{"compound": "Cs2S", "space_group": "Fm-3m", "method": "PET-OMat-S (machine-learned potential)", "volume [Å³/atom]": 46.5, "experimental value": "Cs2S (Pnma): volume 39.93 Å³/atom (diffraction)"}
{"compound": "Ru2GeSi", "space_group": "P21", "system": "+3% uniaxial strain along [100]", "method": "MACE-MPA-0 (machine-learned potential)", "volume [Å³/atom]": 14.1}
{"compound": "O₈Si₃Zr", "space_group": "C2", "method": "HSE06@PBE", "calculated VBM–CBM gap [eV]": 7.00}
{"compound": "O₆Pb₂TiZr", "space_group": "I4/m", "system": "(001) in-plane biaxial strain of +2.4%", "method": "DFT-PBEsol", "strain-induced change in total energy [meV/atom]": 12.73, "⟨σ∥⟩ (tension positive) [GPa]": 6.485}
{"compound": "Co₂Pd₃Si₁₀", "space_group": "I4/mmm", "system": "at the lattice parameters of Co₂Ni₃Si₁₀", "method": "DFT-r2SCAN", "mean density of states in a window of roughly ±0.4 eV centred on EF [states/eV per atom]": 0.137}
{"compound": "ZnO", "space_group": "F-43m", "system": "+5.4% shear strain between [001] and [110]", "method": "DFT-PBE", "calculated direct gap Eg,dir [eV]": 0.657, "experimental value": "unstrained ZnO (zinc blende, F-43m): band gap 3.27 eV"}
{"compound": "ClZr", "system": "two-dimensional structure", "method": "DFT-PBEsol", "workfunction [eV]": 3.85}
{"compound": "BAl2As2Sb", "space_group": "Cm", "method": "WC", "remark": "doubtful: it includes the strain energy of another functional's geometry", "ΔHf [eV/atom]": -0.03}
{"compound": "Ge₂Si", "space_group": "P3̄m1", "method": "PET-OMAD-S (machine-learned potential)", "volume [Å³/atom]": 21.7}
{"compound": "MoS₂", "system": "two-dimensional structure, +1.6% equibiaxial in-plane strain", "method": "AM05", "E_vac − E_VBM [eV]": 5.82}
{"compound": "2H-GaP", "system": "uniaxial strain ε = -0.8% along [0001]", "method": "DFT-r2SCAN", "strain-induced change in total energy [meV/atom]": 0.790, "uniaxial stress (+ tensile, − compressive) [GPa]": -1.497}
{"compound": "Ba₂BiO₆Ta", "space_group": "Pmm2", "method": "r2SCANh", "calculated direct gap Eg,dir [eV]": 3.225, "experimental value": "Ba2BiO6Ta (R-3): band gap 3.2 eV (film, 40 nm, optical absorption)"}